{"formula": "Hf₂Rh₃", "sg": "I4/mmm, #139", "xc": "WC", "density of states within about 0.2 eV of the Fermi energy [states/eV per atom]": 0.587}
{"formula": "O₄Sr₃Zn", "sg": "Pm3̄m, #221", "xc": "DFT-r2SCAN", "reciprocal of the direction-averaged inverse hole effective mass [m0]": 0.869}
{"formula": "MgVF5", "sg": "C2/c", "xc": "DFT-PBEsol", "magnetization M [μB/atom]": 0.29}
{"formula": "C₃H₁₂AlN", "sg": "R3m, #160", "xc": "DFT (LDA)", "remark": "doubtful", "electron effective mass m* [m0]": 1.90}
{"formula": "ordered Ta₀.₂Nb₀.₈Mo", "sg": "P4/mmm, #123", "xc": "PET-OMat-S (machine-learned potential)", "remark": "without LO-TO splitting", "top zone-centre optical mode [1/cm]": 247}
{"formula": "C₃NP₂RhSr₃", "sg": "Pm, #6", "xc": "SCAN0", "calculated minimum vertical band gap [eV]": 1.488}
{"formula": "chalcopyrite copper gallium telluride", "case": "uniaxial [110] strain of -0.5%", "xc": "DFT-HSE06", "calculated Eg [eV]": 1.34, "experimental value": "unstrained CuGaTe2 (chalcopyrite, I-42d): band gap = 1.24 eV"}
{"formula": "trirutile copper(II) tantalate", "case": "uniaxial [110] strain of -4.5%", "xc": "DFT-PBEsol", "remark": "doubtful: the cell isn't fully relaxed", "cell volume per atom [Å³ per atom]": 11.1}
{"formula": "CoIr₂PtSi₂", "sg": "P3m1, #156", "xc": "DFT-PBEsol", "density of states within about 0.4 eV of the Fermi energy [states/eV per atom]": 0.623, "spin polarization near EF [%]": -24.93, "largest atomic spin magnetic moment [μB]": 1.050}
{"formula": "Al₃W₄", "sg": "I4/mmm, #139", "xc": "DFT-r2SCAN", "cell volume per atom [Å³ per atom]": 15.4}
{"formula": "C₂N₂Ti₃V", "sg": "R3̄m, #166", "case": "fixed Ti₃TaC₂N₂ cell", "xc": "DFT-r2SCAN", "density of states within about 0.2 eV of the Fermi energy [states/eV per atom]": 0.441}
{"formula": "CV₂", "sg": "Pbcn, #60", "case": "at 5 GPa", "xc": "DFT-r2SCAN", "density of states within about 0.4 eV of the Fermi energy [states/eV per atom]": 0.570}
{"formula": "YMn2O6", "sg": "P-31m", "xc": "TASK", "density of states within about 0.2 eV of the Fermi energy [states/eV per atom]": 0.518, "spin polarization near EF [%]": 100, "largest atomic spin magnetic moment [μB]": 2.894}
{"formula": "C₉H₃F₂NO₂S", "sg": "C2/c, #15", "xc": "r2SCAN+D3(BJ)", "remark": "doubtful", "reciprocal of the direction-averaged inverse hole effective mass [m0]": 4.518}
{"formula": "ordered Ta₁.₅Nb₁.₅W", "sg": "Imm2, #44", "case": "at 4 GPa", "xc": "MVS", "density of states within about 0.2 eV of the Fermi energy [states/eV per atom]": 0.984}
{"formula": "chalcopyrite-type zinc tin phosphide", "case": "+1% isotropic strain within the (001) plane", "xc": "DFT-PBEsol", "median energy of optical transitions [eV]": 3.687, "strain-induced change in total energy [meV/atom]": 1.414, "average in-plane stress (tensile positive) [GPa]": 1.054}
{"formula": "FN", "sg": "P1̄, #2", "xc": "rev-vdW-DF2", "remark": "doubtful", "cell volume per atom [Å³ per atom]": 16.3}
{"formula": "MnO₆RaTe", "sg": "P312, #149", "case": "at 4 GPa", "xc": "SCAN", "electron effective mass m* [m0]": 0.97}
{"formula": "K₂MnO₈SrV₂", "sg": "P3̄m1, #164", "xc": "DFT-r2SCAN", "remark": "doubtful", "reciprocal of the direction-averaged inverse hole effective mass [m0]": 7.537}
{"formula": "MnO₈Sb₂Sn", "sg": "Cmmm, #65", "xc": "rMS-RPBEl", "remark": "not the ground state", "magnetization M [μB/atom]": 0.41}
{"formula": "C₆H₁₁NO₂", "sg": "P1̄, #2", "case": "uniaxial [010] strain of +1.5%", "xc": "rVV10", "remark": "doubtful: a label or description may not fit the structure that was computed", "electron effective mass m* [m0]": 2.67}
{"formula": "Cl₄Cs₂InK", "sg": "Cm, #8", "xc": "DFT-r2SCAN", "speed of sound (shear waves, polycrystal) [km/s]": 1.191, "elastic-constant Debye temperature TD [K]": 118.3}
{"formula": "AgF₆Ru", "sg": "P3̄1c, #163", "case": "at 20 GPa", "xc": "LMBJ", "magnetization M [μB/atom]": 0.38}
{"formula": "ordered CdS₀.₂Se₀.₂Te₀.₆", "sg": "Cm, #8", "case": "+4.5% biaxial strain parallel to (001), zero out-of-plane strain", "xc": "DFT-r2SCAN", "remark": "doubtful: two programs disagree under PBEsol", "strain-induced change in total energy [meV/atom]": 33.84}
{"formula": "Hf2ZrSn2S10", "sg": "P-3m1", "xc": "r2SCAN+D3(BJ)", "cell volume per atom [Å³ per atom]": 22.6}
{"formula": "Al₃B₅N₅P₃", "sg": "P3m1, #156", "xc": "rev-vdW-DF2", "cell volume per atom [Å³ per atom]": 10.6}
{"formula": "Sr4PbO5", "sg": "I4", "xc": "WC", "calculated minimum vertical band gap [eV]": 3.026}
{"formula": "HfCr4Al3", "sg": "P4/mmm", "xc": "rVV10", "μ_orb of the most magnetic element [μB]": -0.033, "Poisson's ratio νH in the Hill approximation": 0.236, "longitudinal wave speed cL in a polycrystal [km/s]": 6.105, "speed of sound (shear waves, polycrystal) [km/s]": 3.588, "elastic-constant Debye temperature TD [K]": 481.6}
{"formula": "cadmium oxide", "sg": "P6₃mc, #186", "xc": "MACE-MPA-0 (machine-learned potential)", "cell volume per atom [Å³ per atom]": 17.1, "experimental value": "CdO (Fm-3m): volume = 12.94 Å³/atom (diffraction)"}
{"formula": "MoSe₄Sn", "sg": "Cm, #8", "xc": "rev-vdW-DF2", "cell volume per atom [Å³ per atom]": 23.2}
{"formula": "C₁₆H₁₄IN₃S₂", "sg": "P1, #1", "case": "at 4.5 GPa", "xc": "HSE06+D3(BJ)", "calculated minimum vertical band gap [eV]": 3.415}
{"formula": "Al₃Ir₃Ni₂Ti₂", "sg": "P4mm, #99", "xc": "WC", "calculated Eg [eV]": 0.00}